Computed values

orthorhombic Sr2Ca3C3P2 (Pnma); r²SCAN; incompressibility: 55 GPa
tetragonal Ti4NbN5 (I4/m); r²SCAN; incompressibility: 302 GPa
monoclinic thallium(I) metavanadate (TlVO3) (P2_1/m); r2SCAN+U+rVV10; incompressibility: 35 GPa
hexagonal Mg2Mo3O8 (P6_3mc); r²SCAN; incompressibility: 180 GPa
cubic ordered PtGa1.5Al0.5 (Pn-3m); r²SCAN; incompressibility: 138 GPa
hexagonal Ti8Ta4Sn5C8 (P-6m2); r²SCAN; incompressibility: 169 GPa
HfCd (P4/nmm); r²SCAN; incompressibility: 88 GPa
KCu7S4 (P1); r²SCAN; incompressibility: 53 GPa
cubic FeNiGa (F-43m); r²SCAN; incompressibility: 139 GPa
monoclinic NaGdGe30Te24Se8 (Cm); r2SCAN+rVV10; incompressibility: 37 GPa
cubic NaCa4B3N6 (Im-3m); r2SCAN+rVV10; incompressibility: 93 GPa
tetragonal KGdSnO4 (P-42_1m); r²SCAN; incompressibility: 94 GPa
monoclinic PaOI3 (C2/m); r2SCAN+rVV10; incompressibility: 21 GPa
hexagonal Ti5W4Al2B4C5 (P6_3/mmc); GGA-PBEsol; incompressibility: 251 GPa
Cs2TeBrClF4 (P21/c); r²SCAN; incompressibility: 11 GPa
rhombohedral VCo3Si4 (R3); r²SCAN; incompressibility: 196 GPa
HfNbSi2N5 (R3m); r²SCAN; incompressibility: 113 GPa
Sc2TaAlC2 (P63/mmc); r²SCAN; incompressibility: 140 GPa
tetragonal ordered CdTe0.25Se0.25S0.5 (I-42m); r2SCAN+rVV10; incompressibility: 55 GPa
rhombohedral Ba2Pd3Ag14 (R-3m); r²SCAN; incompressibility: 81 GPa
monoclinic strontium sulphate (SrSO4) (P2_1/c); r²SCAN; incompressibility: 67 GPa [experiment: SrSO4 (Pnma): bulk modulus 63 GPa (100 K)]
monoclinic Na2PtCuSn2 (P2_1/m); r²SCAN; incompressibility: 57 GPa
orthorhombic CaLaPd2Sb (Imm2); r²SCAN; incompressibility: 80 GPa
monoclinic Rb2CuVTe2Se2 (C2/c); GGA-PBEsol; incompressibility: 18 GPa